- orthorhombic Ti6Sn5: r2SCAN (remark: metallic, and in good metals electrons carry most of the heat) bulk over shear modulus 1.74, longitudinal sound speed 5.29 km/s, transverse sound speed 3.02 km/s, mean sound speed 3.35 km/s, Debye temperature 371 K, minimum lattice thermal conductivity 0.87 W/(m K)
- Sc3SiTe2 (C2/m): HSE06 calculated band gap 0.0 eV
- Y2Cu4AlGe3 (P-4m2): r2SCAN resistivity times mean free path along worst axis 21.9 ×10⁻¹⁶ Ω m²
- TlRuTeO6 (P312): r2SCAN shifted to the HSE06 gap calculated onset above band gap 0.22 eV, onset of direct absorption at 10 per μm 2.15 eV, direct absorption at 589 nm 7.6 per μm, efficiency of an ideal solar cell 0.5 μm thick by direct absorption 26.4 %
- Y2ZnRhO6 (P2_1/c): r2SCAN bulk modulus 184 GPa
- Ca3Pt3Ga8 (C2/m): r2SCAN electrons per atom (filled shells, Pt 5d) 9.0, band centre from the Fermi level (filled shells, Pt 5d) -3.75 eV, electrons per atom (filled shells, Ga 4s) 1.2, band centre from the Fermi level (filled shells, Ga 4s) -6.67 eV, electrons per atom (filled shells, Ga 4p) 2.3, band centre from the Fermi level (filled shells, Ga 4p) -3.49 eV
- beta-Ni2As2O7 (C2/m): r2SCAN+U volume 12 Å³ per atom [experiment: Ni2As2O7 (P1): volume = 11.44 Å³/atom (295 K, diffraction)]
- Y4CoCr3O12 (P-1): r2SCAN+U elastic constant (C24) 2.4 GPa, elastic constant (C25) -1.6 GPa, elastic constant (C26) 3.5 GPa, elastic constant (C34) -0.1 GPa, elastic constant (C35) 2.5 GPa, elastic constant (C36) -0.3 GPa
- Pt2FeAl (P4/mmm): r2SCAN field gradient Vzz (Fe) 5.55 ×10²¹ V/m², field gradient's asymmetry (Fe) 0.00, field gradient Vzz (Al) -0.81 ×10²¹ V/m², field gradient's asymmetry (Al) 0.00, quadrupole coupling size (Al) 2.86 MHz, highest NQR line (Al) 0.857 MHz
- Ag3BiS3 (R3c): r2SCAN shear modulus 10.0 GPa, Young's modulus 27.3 GPa, Poisson ratio 0.36, density 6.54 g/cm³, hydrostatic bulk modulus 30.6 GPa, universal anisotropy index 0.49
- Sc2Pt3Sn (P-3m1): r2SCAN electrons per atom (filled shells, Sc 3d) 1.8, band centre from the Fermi level (filled shells, Sc 3d) -3.05 eV, electrons per atom (filled shells, Pt 5d) 9.1, band centre from the Fermi level (filled shells, Pt 5d) -3.60 eV, electrons per atom (filled shells, Sn 5s) 1.4, band centre from the Fermi level (filled shells, Sn 5s) -8.25 eV
- RbLiMnTe2 (I-4m2): r2SCAN+rVV10 shifted to the HSE06 gap refractive index at 589 nm (across c) 2.47, refractive index at 589 nm (along c) 2.36
- ScMg2Au6 (C2/c): r2SCAN resistivity times mean free path along worst axis 22.8 ×10⁻¹⁶ Ω m²
- KNiUS3 (Cmcm): r2SCAN magnetisation 0.084 T, spin polarisation at Fermi level 100 %
- Hf2RhZn (P4/mmm): r2SCAN formation energy -0.6 eV per atom
- FrCl4F (C2/m): r2SCAN+rVV10 electrons per atom (filled shells, Cl 3p) 4.9, band centre from the valence band top (filled shells, Cl 3p) -2.04 eV, electrons per atom (filled shells, F 2p) 5.6, band centre from the valence band top (filled shells, F 2p) -1.49 eV
- Cs2Li2BaBr6 (C2/m): r2SCAN+rVV10 field gradient Vzz (Cs) -2.35 ×10²¹ V/m², field gradient's asymmetry (Cs) 0.40, quadrupole coupling size (Cs) 0.195 MHz, highest NQR line (Cs) 0.041 MHz, field gradient Vzz (Li) 0.23 ×10²¹ V/m², field gradient's asymmetry (Li) 0.12
- Sc4Ru2RhGa (R-3m): r2SCAN formation energy -0.8 eV per atom
- PdC6N4H8Cl2 (P-1): r2SCAN with spin–orbit coupling r2SCAN gap with the coupling 2.25 eV
- Ba3CuRu2O9 (C2/m): r2SCAN+U largest spin moment within a sphere 1.38 μB
- LaMg3Ag4 (R-3m): r2SCAN nearest neighbours (Mg–Ag) 2.70 Å, nearest neighbours (La–Ag) 3.25 Å
- YBiO2Se (P2_1/m): r2SCAN mean electron effective mass 0.64 electron masses
- AgGaAl6 (P4/mmm): r2SCAN electrons per atom (filled shells, Ag 4d) 9.7, band centre from the Fermi level (filled shells, Ag 4d) -5.87 eV, electrons per atom (filled shells, Ga 4s) 1.2, band centre from the Fermi level (filled shells, Ga 4s) -5.84 eV, electrons per atom (filled shells, Ga 4p) 2.1, band centre from the Fermi level (filled shells, Ga 4p) -4.25 eV
- Au2In2Se3S (C2): r2SCAN+rVV10 mean Bader basin volume (Au) 25.9 Å³, mean Bader basin volume (In) 19.5 Å³, mean Bader basin volume (Se) 30.5 Å³, mean Bader basin volume (S) 24.8 Å³